First-principles data

At the DFT-PBE level, tetragonal FPb2Sb in #123 shows a V/N of 28.5 Å³ per atom.

At the DFT-PBEsol level, trigonal ordered Sn0.25Ge0.75 in #156 (sheared by +4.5% between the [1-100] and [11-20] axes) (remark: without LO-TO splitting) shows a highest-frequency Γ mode without LO–TO splitting of 271 cm^-1.

At the DFT (LDA) level, tetragonal BiBrO in #129 (using the BiOCl cell parameters) (remark: doubtful) shows a directionally averaged hole effective mass (harmonic mean) of 0.900 mₑ.

At the DFT (LDA) level, monoclinic C2Mo3V in #7 (under biaxial strain of +2% in the (001) plane) shows a near-Fermi-level density of states (DOS, window half-width ≈ 0.4 eV) of 0.592 states/eV per atom.

According to revPBE, tetragonal ordered AlP0.5Sb0.5 in #115 (sheared by +1.2% between the [110] and [001] axes) has a calculated direct band gap of 0.671 eV.

According to Stillinger-Weber (force field), trigonal Cd3S2Se in #156 (under biaxial strain of -2% in the (0001) plane) has a V/N of 25.0 Å³ per atom.

Measurements on MgO5Ti2 (Cmcm) find a band gap of 3.4 eV (pseudobrookite). According to DFT-PBE, pseudobrookite MgO5Ti2 has a calculated direct band gap of 2.813 eV.

Experimentally, unstrained AsTb (Fm-3m) has an ordered moment of 7.7 μB (powder, for Tb, neutron diffraction). At the DFT-r2SCAN level, NaCl-type AsTb ([110] axis strained uniaxially by +1%) shows a near-Fermi-level density of states (DOS, window half-width ≈ 0.2 eV) of 0.058 states/eV per atom, a spin polarization near the Fermi level of 66.75 %, a highest spin magnetic moment among all atomic sites of 5.828 μ_B, a strain energy of 0.354 meV/atom and an applied uniaxial stress (σ > 0 for tension) of 0.779 GPa.

According to optB88-vdW, a two-dimensional (2D) nanosheet of Hf3S5Se (remark: doubtful) has an EA of 5.25 eV.

At the PBE+rVV10L level, tetragonal LuNbO4 in #115 (under 16 GPa pressure) shows a directionally averaged hole effective mass (harmonic mean) of 1.386 mₑ.

At the DFT-PBEsol level, orthorhombic Nb2O5Rb in #65 shows a V/N of 12.6 Å³ per atom.

At the rev-vdW-DF2 level, monoclinic ordered GeS0.25Se0.75 in #6 (under biaxial strain of -3% in the (001) plane, other dimensions fixed) shows a strain energy of 14.94 meV/atom and an average of the two in-plane principal stresses (tension taken as positive) of -3.676 GPa.